Simulation summary

thiogallate-type CdAl2S4
functional: r2SCANh
computed smallest direct band-gap energy E_g,dir: 4.10 eV
computed band gap including spin-orbit coupling: 4.02 eV
volumetric mass density: 3.08 g/cc
E_hull (compound itself excluded from the hull): -43 meV per atom
experiment: band gap = 4.2 eV (tetragonal, approximate), band gap = 3.82 eV (single crystal, 295 K, transmittance and reflectance), density = 3.06 g/cm³ (thiogallate)

Lu3FeCo2C3 (P42/mmc, tetragonal), double counting: fixed, bands: r2scan, kelvin: 600
functional: r2SCAN+DMFT at 600 K with a fixed double counting, paramagnetic
gap in the paramagnetic DMFT spectral function: 0.0 eV
largest screened local moment along one axis from paramagnetic DMFT: 1.13 μB
maximum instantaneous local moment along a single axis (DMFT): 1.95 μB

NbMnSi (Pnma), (013) surface
functional: DFT (r2SCAN)
γ_surf: 2.44 J/m^2

CeAgSe2 (I41md, tetragonal), (110) surface plane
functional: DFT (r2SCAN)
remark: perhaps lowered by a distortion
γ_surf: 0.51 J/m^2

Al3C2N (R-3m, rhombohedral)
functional: DFT (r2SCAN)
formation energy: -0.51 eV/atom

ScZrFe4 (F-43m, cubic)
functional: DFT (r2SCAN)
volume: 14.7 Å3/atom

Ba4As2Te (Pnma, orthorhombic)
functional: r2SCAN+rVV10
volume: 39.8 Å3/atom

KAl3Si (I4mm, tetragonal)
functional: DFT (r2SCAN)
bulk modulus B: 55 GPa

Mo5N6 (P63/mcm, hexagonal), spin-paired calculation
functional: DFT (r2SCAN)
volume: 10.4 Å3/atom

Cs6K2AuTl11 (R-3c, rhombohedral)
functional: DFT (r2SCAN)
net spin moment: 0.00 Bohr magnetons per atom

Co2Sc2Se5 (Cmc21, orthorhombic)
functional: r2SCAN+rVV10
formation energy: -1.16 eV/atom

TiNb2O4 (P-1)
functional: r2SCAN+U
volume: 12.2 Å3/atom